{"formula": "SbO(AsO4)", "sg": "P4/n", "xc": "r²SCAN+rVV10", "ΔHf [eV atom⁻¹]": -1.41}
{"formula": "cubic Co8N", "sg": "#225", "xc": "DFT (r2SCAN)", "net magnetization [Bohr magnetons per atom]": 1.49}
{"formula": "CsSe3S3", "sg": "P-1", "xc": "r²SCAN+rVV10", "surface energy weighted by Wulff facet area fractions [J/m2]": 0.18, "fractional area of the dominant set of symmetry-equivalent faces on the Wulff polyhedron [%]": 25, "Wulff shape flatness": 1.06, "degree of elongation of the equilibrium particle shape": 1.34, "ECS sphericity": 0.90, "formation energy of a 5 nm nanoparticle [eV atom⁻¹]": -0.313}
{"formula": "Ga2S3", "sg": "C222", "xc": "DFT (r2SCAN)", "ΔHf [eV atom⁻¹]": -0.79, "experiment": "Ga2S3 (Cc): formation enthalpy = -122.8 kcal/mol, or -1.065 eV/atom (298 K)"}
{"formula": "rhombohedral Li2HfCl6", "sg": "#148", "xc": "HSE06+D3", "mean atomic volume [Å³/atom]": 21.6}
{"formula": "(01-12) trigonal NaNb3N4 surface", "sg": "#164", "xc": "DFT (r2SCAN)", "surface energy [J/m2]": 1.31}
{"formula": "tetragonal CuMg28MnO32", "sg": "#123", "xc": "r²SCAN+U", "density [g cm⁻³]": 3.69, "energy relative to competing phases [meV atom⁻¹]": 18}
{"formula": "tetragonal MgZn2Te3", "sg": "#119", "xc": "r²SCAN+rVV10", "elastic shear modulus [GPa]": 20, "elastic modulus (E) [GPa]": 51}
{"formula": "Sc2O3", "sg": "C2/m", "xc": "DFT (r2SCAN)", "ΔHf [eV atom⁻¹]": -3.78, "experiment": "Sc2O3 (Ia-3): formation enthalpy = -1908 kJ/mol (298 K, Kubaschewski thermochemical tables)"}
{"formula": "V5Mn4Fe2", "sg": "I4/mmm", "case": "(001) surface", "xc": "DFT (r2SCAN)", "surface energy [J/m2]": 2.81}
{"formula": "IrAl2", "sg": "Fm-3m", "case": "(110) surface", "xc": "DFT (r2SCAN)", "E_vac − EF [eV]": 4.54}
{"formula": "Si10C10F", "sg": "P-3m1", "xc": "r²SCAN+rVV10", "ΔHf [eV atom⁻¹]": -0.47}
{"formula": "cubic NiInSn", "sg": "#216", "xc": "DFT (r2SCAN)", "density [g cm⁻³]": 8.27, "energy relative to competing phases [meV atom⁻¹]": -25, "E_coh [eV atom⁻¹]": 3.61, "DOS(EF) [per eV per atom]": 0.34}
{"formula": "orthorhombic TiNb3In10", "sg": "#38", "xc": "DFT (r2SCAN)", "largest local moment [μB]": 0.66, "magnetic polarization J [T]": 0.00, "magnitude of the spin polarisation of the Fermi-level density of states [%]": 0.00, "lowest energy among non-FM spin configurations, referenced to FM [meV per magnetic atom]": -14}
{"formula": "orthorhombic CsPrTeBr2", "sg": "#62", "xc": "r²SCAN+rVV10, without spin-orbit coupling, averaged at 300 K, over all directions", "direction-averaged hole mass [m₀]": 1.61}
{"formula": "Rb2PdS", "sg": "Cmcm", "xc": "hybrid DFT (HSE06)", "calculated Eg^dir [eV]": 1.20}
{"formula": "rhombohedral Be3B13N15", "sg": "#160", "xc": "DFT (r2SCAN)", "density [g cm⁻³]": 3.18, "energy relative to competing phases [meV atom⁻¹]": 170, "E_coh [eV atom⁻¹]": 6.46}
{"formula": "orthorhombic YNb3O6", "sg": "#36", "xc": "DFT (r2SCAN)", "density [g cm⁻³]": 5.99, "E_coh [eV atom⁻¹]": 7.02}
{"formula": "orthorhombic Ba2CaSnTe4", "sg": "#40", "case": "H interstitial defect (H_i)", "xc": "r²SCAN, against HSE06's band edges", "defect formation energy of interstitial hydrogen in the +1 charge state for EF at the top of the valence band [eV]": 0.92}
{"formula": "(20-1) monoclinic Al2SiO5 surface", "sg": "#12", "xc": "DFT (r2SCAN)", "surface energy [J/m2]": 0.97}
{"formula": "LiBaSb", "sg": "P63/mmc", "xc": "DFT (r2SCAN)", "mean atomic volume [Å³/atom]": 32.1, "experiment": "volume = 31.22 Å³/atom (293 K, diffraction)"}
{"formula": "orthorhombic CoGe", "sg": "#62", "xc": "DFT (r2SCAN)", "calculated Eg^dir [eV]": 0.21}
{"formula": "triclinic NiNb3F18", "sg": "#2", "xc": "r²SCAN+rVV10", "ΔHf [eV atom⁻¹]": -3.09}
{"formula": "(11-1) monoclinic GeSi2O6 surface", "sg": "#15", "case": "against: GaAs", "xc": "band alignment (HSE06, as a correction to r²SCAN+rVV10)", "ΔEc relative to GaAs (HSE06, most stable surface) [eV]": 0.89, "HSE06 valence band offset (hole barrier) from GaAs at the most stable surface [eV]": 4.22, "minimum band offset relative to GaAs (HSE06) [eV]": 0.89}